First-principles data

Calculations on ordered Sn0.25Ge0.125Si0.625 (#6) with GFN1-xTB (tight binding) yield a Voigt–Reuss–Hill shear modulus of 32.68 GPa, a Young's modulus E in the Hill approximation of 86.17 GPa, a Γ-point frequency of the computational cell's topmost phonon branch of 481.5 cm^-1 and an excess enthalpy over a mechanical mixture of Pm Sn3Si5 and Pm Ge3Si5 of -71.21 meV atom⁻¹.
Calculations on neutral H_i in In2AlP2Sb (#107) (30-atom cell) with r2SCAN+D3(BJ)+SOC yield a mean density of states in a window of roughly ±0.4 eV centred on EF of 0.211 states/eV per atom.
Calculations on neutral B_i in Pt3NiAl4 (#146) (under -0.5% of biaxial strain in the (0001) plane ({111} on the underlying cubic axes), 32-atom cell) with GGA-PBEsol yield a displacement d_max of the most displaced host atom of 0.437 Å.
With r2SCAN+D3(BJ), we obtain for a sheet of alpha-SnO (P4/nmm) (3 layers) an energy of cleavage of 0.5 J/m2.
Calculations on ReRu3(0001) surface (#194) (8.6 Å film) with GGA-PBEsol yield a mean density of states in a window of roughly ±0.2 eV centred on EF of 1.197 states/eV per atom.
Calculations on the (100) surface of Zn5Se4Te (I-4m2) (8.1 Å film) with BLYP+D3(BJ) yield an IP of 5.0 eV.
With GGA-PBEsol, we obtain for the (010) surface of AgCuS2 (P21/c) (9.5 Å film) (remark: doubtful: it includes the strain energy of another functional's geometry) a γ_surf of 1.0 J/m2.
With MACE-MPA-0+D3(BJ) (machine-learned potential), we obtain for alpha-cristobalite germanium(IV) oxide (#92) an average volume per atom of 15 Å^3/atom. Experimentally, GeO2 (P42/mnm) has a volume of 9.23 Å³/atom (diffraction).
Calculations on an atomically thin sheet of LuLaTe6 (#38) (1 layer) with PET-OMat-S (machine-learned potential) (remark: doubtful: it includes the strain energy of another functional's geometry) yield a formation energy per atom of -0.9 eV atom⁻¹.
Calculations on ordered LiCl0.75Br0.25 (#12) with GGA-PBEsol yield a Debye temperature ΘD from the average sound velocity of 372.9 K.
With HSE06@PBE, we obtain for cubic lanthanum oxide fluoride(110) surface (#216) (10.2 Å film) an electron affinity (EA) of 0.8 eV.
With r²SCAN, we obtain for NaGaTe2(101) surface (#140) (13.0 Å film) an electron affinity (EA) of 4.1 eV.
With GGA-PBE, we obtain for Mg_Si (site 1 of 5) in CSi9 (#119) (1 in 45) a substitution energy E_sub of -0.1 eV.
Calculations on P substituting for C in CSi7 (P-4m2) (1 in 4) with r²SCAN (remark: doubtful) yield a substitution energy E_sub of -2.0 eV.
Calculations on epsilon-AuSn2 with r²SCAN yield an average volume per atom of 25 Å^3/atom. In experiments on it, the volume is 23.88 Å³/atom (diffraction).
Calculations on Fe3CoPdNi(010) surface (#38) (3.7 Å film) with r2SCAN+rVV10 yield a net magnetization of 2.0 Bohr magnetons per atom.
Calculations on CoPtAgAl(110) surface (#216) (6.4 Å film) with EAM (force field) yield a γ_surf of 1.4 J/m2.
Calculations on NbTa2O6(10-10) surface (#164) (6.3 Å film) with r²SCAN yield a work function of 4.1 eV.
With PET-MAD-S 1.6 (machine-learned potential), we obtain for SnSi9Ge2 (#42) an average volume per atom of 23 Å^3/atom.
Calculations on L12 YIn3 with PET-MAD-S 1.6 (machine-learned potential) yield a bulk elastic modulus of 53 GPa.
Calculations on C substituting for N (next to 1 Nb and 1 Ta) in Ta3NbN4O4 (Cm) (25% C) with r²SCAN yield a lattice constant a of 13.23 Å, a cell length b of 3.868 Å, a c-axis length of 6.774 Å, an average bond length at the dopant site (2 nearest neighbors) of 2.004 Å and an atomic volume change ΔΩ/Ω0 of 1.911 %.
Calculations on an atomically thin sheet of 3R-molybdenum(IV) selenide (4 layers) with PET-OMat-S+D3(BJ) (machine-learned potential) yield an energy of cleavage of 0.5 J/m2.
Calculations on YIn2N3 (#164) with GGA-PBE yield a formation energy per atom of -0.4 eV atom⁻¹.
Calculations on alpha-cristobalite silicon(IV) oxide(001) surface (#96) (7.1 Å film) with DFT-LDA (remark: doubtful: it includes the strain energy of another functional's geometry) yield a γ_surf of 2.1 J/m2. In the lab, SiO2 (amorphous) shows a mean surface energy of 0.27 J/m² (surface enthalpy).